Calculated properties

With PBEsol, we obtain for PbZr<sub>3</sub>O<sub>4</sub>F<sub>6</sub> [Fm-3m, #225] (+0.75% equibiaxial strain in (001)) a calculated energy band gap of 2.76 eV. Calculations on wurtzite CdTe [P6<sub>3</sub>mc, #186] with revPBE yield a calculated energy band gap of 0.92 eV. Experimentally, CdTe (P63mc) has a band gap of 1.47 eV (film, UV-Vis absorption). With r2SCAN+D3(BJ), we obtain for the zinc aluminum tin nitride ZnAl<sub>6</sub>SnN<sub>8</sub> [Pm, #6] (uniaxial strain ε = -4.5% along [010]) a calculated energy band gap of 2.47 eV. With SCAN, we obtain for the cadmium scandium oxide CdSc<sub>2</sub>O<sub>4</sub> [Fd-3m, #227] (fixed CdIn<sub>2</sub>O<sub>4</sub> cell) a calculated energy band gap of 2.82 eV.